We ran r²SCAN on Sc2Si3 (space group Pmma) (spin-paired calculation) and found that its volume is 17 Å³ per atom.

We ran r²SCAN on CeFe10Al2 (space group C2/m) and found that its volume is 14 Å³ per atom.

We ran r2SCAN+U on Ti4F9 (space group Pm-3m) and found that its volume is 11 Å³ per atom.

When NbO2 (space group I41/amd) is calculated with r²SCAN, the volume is 12 Å³ per atom. Experimentally, NbO2 (I41/a) has a volume of 11.69 Å³/atom (diffraction).

We ran r2SCAN+rVV10 on TlSbSeS (space group Pm) and found that its volume is 28 Å³ per atom.

We ran r2SCAN+rVV10 on NaAl(CO3)2 (space group C2/c) and found that its volume is 10 Å³ per atom.

We ran r2SCAN+U on MgFeF6 (space group C2) and found that its volume is 11 Å³ per atom.

We ran r2SCAN+rVV10 on BaNiO3-type barium titanium selenide and found that its volume is 26 Å³ per atom.

When MnVO3 (space group P-1) is calculated with r2SCAN+U, the volume is 11 Å³ per atom.

When AuBe5-type HfNi5 is calculated with r²SCAN, the volume is 12 Å³ per atom.

When LuHfIrZn (space group P4/nmm) is calculated with r²SCAN, the volume is 19 Å³ per atom.

When MnPd2Ga4 (space group P42/mmc) is calculated with r²SCAN, the volume is 15 Å³ per atom.